Computed values

1. TaWMoRu (F4̄3m), ε_biax = +3% in the (001) plane: PW91 near-Fermi-level density of states (DOS, window half-width ≈ 0.2 eV) 0.843 states/eV per atom, average electron speed at the Fermi level 3.564 10⁵ m/s
2. Sr3Zr2RuO9 (P4/mmm): MACE-MPA-0 (machine-learned potential) formation energy from the elements -2.86 eV atom⁻¹
3. Ru₂Rh (C2/c), +1.2% axial strain in the [001] direction: DFT (r2SCAN) d_max from Ru to its first coordination shell 2.713 Å, ⟨ε⊥⟩ -0.353 %
4. cubic perovskite YAlO₃ (Pm3̄m): DFT (r2SCAN) elastic tensor component C44 164.6 GPa, Poisson's ratio νH in the Hill approximation 0.217, polycrystalline longitudinal elastic wave velocity vl 8.855 km/s, polycrystalline shear wave velocity 5.322 km/s, elastic Debye temperature θD 814.0 K [measured: YAlO3 (perovskite structure, Pnma): longitudinal speed of sound 8.12 km/s (polycrystal), transverse speed of sound 4.57 km/s (polycrystal)]
5. w-BN (P63mc), -1.5% uniaxial strain along [0001]: DFT-LDA reciprocal of the direction-averaged inverse hole effective mass 0.753 m₀, strain energy Es 4.524 meV/atom, stress along the uniaxial loading direction (positive for tension) -17.06 GPa
6. Na3Bi (Fm-3m): PW91 calculated E_gap 0.00 eV [measured: Na3Bi (P63/mmc): band gap 0.36 eV (film, 1 layer, 5 K, scanning tunnelling spectroscopy)]
7. VMoN₂ (P3̄m1), +3% axial strain in the [0001] direction: DFT (PBEsol) near-Fermi-level density of states (DOS, window half-width ≈ 0.2 eV) 0.478 states/eV per atom, average electron speed at the Fermi level 5.035 10⁵ m/s, strain energy Es 18.48 meV/atom, stress along the uniaxial loading direction (positive for tension) 21.80 GPa
8. GeBi₂Te₄, 2D slab: DFT (PBEsol) calculated Eg^dir 0.539 eV
9. Bi₂RuFeO₆ (R3), ε_biax = +3% in the (0001) plane: AM05 near-Fermi-level density of states (DOS, window half-width ≈ 0.2 eV) 0.563 states/eV per atom, spin polarization around the Fermi energy 34.19 %, largest local spin magnetic moment μ_spin 3.425 Bohr magnetons
10. Zn₂SSe (P3m1): DFT-LDA V/N 20.6 Å³ per atom
11. Ni₃PdGeSi₃ (Pm): DFT (PBEsol) average of the 10 shortest interatomic distances from the Ni site 2.523 Å
12. Na₂H₄NiSe₂O₁₀ (P1̄), ε_biax = +2% in the (100) plane: mBJ net magnetic moment μ 0.11 μ_B/atom
13. CuPt-ordered InGaSb₂: DFT (PBEsol) V/N 31.6 Å³ per atom
14. CaLa₃In₄ (I4mm): SevenNet-0 (machine-learned potential) (remark: doubtful: it relaxed to a cell whose proportions differ from the given one's by over 8%) V/N 30.4 Å³ per atom
15. AgCuSn₈ (C222): DFT (PBEsol) V/N 24.6 Å³ per atom
16. AgFeO2 (R-3m), +3% uniaxial strain along [1-100]: PET-OMat-S (machine-learned potential) (remark: doubtful) V/N 12.8 Å³ per atom [measured: unstrained AgFeO2 (R-3m): volume 12.39 Å³/atom (diffraction)]
17. B2 CsAu: DFT (r2SCAN) unit-cell edge length a 4.281 Å, mass per unit volume 6.982 g cm⁻³, average nearest-neighbor distance 3.707 Å, shortest Au–X distance (X in the first shell) 3.707 Å, d_max from Au to its first coordination shell 3.707 Å [measured: a = 4.258 Å (single crystal, single-crystal structure refinement), density 7.065 g/cm³ (CsCl type)]
18. CsH2SbO4 (P21), -1.5% biaxial strain in the (001) plane: MACE-MPA-0 (machine-learned potential) V/N 18.4 Å³ per atom
19. SiGe₂C (P4̄m2): optB88-vdW near-Fermi-level density of states (DOS, window half-width ≈ 0.2 eV) 0.061 states/eV per atom
20. PdNi₃In₂ (P6̄m2), ε_biax = -1% in the (0001) plane: PET-OMat-S (machine-learned potential) V/N 16.4 Å³ per atom
21. LiAgO (I4/mmm), starting from the I4/mmm structure: DFT (PBE) mass per unit volume 5.290 g cm⁻³, average nearest-neighbor distance 1.999 Å, unit-cell edge length a 9.279 Å, c lattice constant 3.815 Å, shortest Ag–X distance (X any atom) 2.108 Å
22. CsK₃V₂F₁₂ (P4̄m2): PBE+U formation energy from the elements -3.17 eV atom⁻¹
23. trirutile ZnTa₂O₆: DFT (PBE) reciprocal of the direction-averaged inverse hole effective mass 1.984 m₀
24. AgGaSSe, sheet: PET-MAD-S 1.6 (machine-learned potential) mean in-plane stiffness (2D Young's modulus) 18.69 N/m
25. Nb₄CN₃ (Cmmm): DFT (r2SCAN) V/N 10.9 Å³ per atom
26. In6Se5S, sheet, +2% uniaxial strain along a shortest lattice vector: r²SCAN+D3(BJ) ionization energy 6.26 eV
27. NbReS₂Se₂ (P3m1): rev-vdW-DF2 V/N 19.7 Å³ per atom
28. Sc2PbSnO6 (Pmn21): DFT (PBE) calculated E_gap 2.12 eV
29. InGa3As4 (Cm), +1.6% biaxial strain in the (100) plane, other dimensions held: DFT (PBE) strain energy Es 5.424 meV/atom, mean biaxial stress (tension positive) 2.143 GPa
30. CrZrN₂ (P4/mmm): PET-OMat-S (machine-learned potential) elastic tensor component C44 101.2 GPa, Poisson's ratio νH in the Hill approximation 0.242, polycrystalline longitudinal elastic wave velocity vl 7.526 km/s, polycrystalline shear wave velocity 4.392 km/s, elastic Debye temperature θD 654.0 K
31. Al₃P₂As (P3m1): DFT (PBE) V/N 21.7 Å³ per atom
32. natrite (Na₂CO₃): DFT (r2SCAN) effective mass of electrons 0.61 m₀